Computed values

| crystal | space group | theory | result | experiment |
|---|---|---|---|---|
| Sc4NiPt2Cu | #166 | r²SCAN | ρ 8.408 g/cm3; mean NN distance 2.785 Å; a 4.589 Å; lattice constant c 22.49 Å; mean distance d_avg of the 8 nearest atoms from the Cu site 2.825 Å | - |
| C4H6O4 | #14 | r2SCAN+D3(BJ) | ρ 1.535 g/cm3; mean NN distance 1.154 Å; a 3.692 Å; b 10.28 Å; lattice constant c 6.836 Å; ∠(a, c) of the conventional cell 100.0 ° | a = 3.808, b = 11.742 Å (150 K, X-ray diffraction, on the paper's own axes) |